First-principles data

Within DFT-r2SCAN, V₅O₁₂ (C2) (remark: doubtful: it includes the strain energy of another functional's geometry) is found to have a heat of formation of -2.46 eV/atom.
Within DFT (LDA), BaB₂ZrO₆ (R3̄) (remark: doubtful: it includes the strain energy of another functional's geometry) is found to have a heat of formation of -3.25 eV/atom.
Within MACE-MPA-0 (machine-learned potential), NiSiAs (F4̄3m) is found to have a heat of formation of -0.11 eV/atom.
ZrV2TaSi8 (C222) was studied in WC (remark: doubtful: it includes the strain energy of another functional's geometry), where its heat of formation equals -0.51 eV/atom.
NiCu₃ (Pm3̄m) was studied in DFT-PBEsol, where its heat of formation equals 0.01 eV/atom.
Within DFT-r2SCAN, Cu2TeSe (P3m1) (remark: doubtful: it includes the strain energy of another functional's geometry) is found to have a heat of formation of -0.10 eV/atom.
Hg2SeTe (P-4m2) was studied in DFT-PBE, where its heat of formation equals -0.18 eV/atom.
Within rev-vdW-DF2, Sn2OH2 (C2/m) is found to have a heat of formation of -0.34 eV/atom.
Within DFT-PBEsol, Pb₂MgTeO₆ (Fm3̄m) is found to have a heat of formation of -1.51 eV/atom.
Within PET-OMat-S (machine-learned potential), SnPt₂Re₂Sb (R3m) is found to have a heat of formation of 0.60 eV/atom.
PbSiC₂ (P6₃mc) was studied in PBE+D3, where its heat of formation equals 0.86 eV/atom.
Within PET-MAD-S 1.6 (machine-learned potential), ZrSi₂C₃ (P3m1) is found to have a heat of formation of -0.11 eV/atom.
Within DFT-PBE, In2GaAlO6 (R3) is found to have a heat of formation of -1.95 eV/atom.
Within DFT-PBE, SnSi₉ (I4̄m2) (remark: doubtful: it includes the strain energy of another functional's geometry) is found to have a heat of formation of 0.07 eV/atom.
TaHfC₂ (P4/mmm) was studied in DFT-PBE, where its heat of formation equals -0.85 eV/atom.
Within DFT-r2SCAN, Ni₂PtIrSi₄ (Pm) is found to have a heat of formation of -0.61 eV/atom.
AuCu (Pm3̄m) was studied in DFT-PBE (remark: doubtful: it includes the strain energy of another functional's geometry), where its heat of formation equals -0.03 eV/atom. In the lab, AuCu (P4/mmm) shows a formation enthalpy of -18 kJ/mol (320 K).
Within DFT-PBE, Pt₂GeSi (Pmn2₁) (remark: doubtful: it includes the strain energy of another functional's geometry) is found to have a heat of formation of -0.56 eV/atom.
Within DFT-r2SCAN, AlIn₂Cu₃O₆ (P3̄m1) (remark: doubtful: it includes the strain energy of another functional's geometry) is found to have a heat of formation of -1.53 eV/atom.
Within PW91, Ta₅ZrC₆ (C2/m) is found to have a heat of formation of -0.76 eV/atom.
ReMoW₂S₈ (P6̄m2) was studied in optB88-vdW (remark: doubtful: it includes the strain energy of another functional's geometry), where its heat of formation equals -0.85 eV/atom.
Within PBE+D3(BJ), HfTiS4 (P-3m1) is found to have a heat of formation of -1.54 eV/atom.
Within MACE-MPA-0 (machine-learned potential), K2ZrWCl6 (P-3m1) (remark: doubtful: it relaxed to a cell whose proportions differ from the given one's by over 8%) is found to have a heat of formation of -1.31 eV/atom.
CuAl (R3̄m) was studied in DFT-PBEsol, where its heat of formation equals -0.12 eV/atom. When CuAl (η2, C2/m) is measured, the formation enthalpy is -39.9 kJ/mol.